{"formula": "rhombohedral RhRu₃Te₈", "sg": "R3̄, No. 148", "xc": "DFT (r2SCAN)", "volume per atom [Å3/atom]": 22}
{"formula": "rhombohedral Ni₂Sn₄Te", "sg": "R3̄m, No. 166", "xc": "DFT (r2SCAN)", "volume per atom [Å3/atom]": 23}
{"formula": "GdAlO3", "sg": "P63/mmc", "xc": "DFT (r2SCAN)", "volume per atom [Å3/atom]": 12, "experimental value": "GdAlO3 (Pnma): volume = 10.38 Å³/atom (295 K, diffraction)"}
{"formula": "VTcO3", "sg": "R32", "xc": "r2SCAN+U", "volume per atom [Å3/atom]": 10}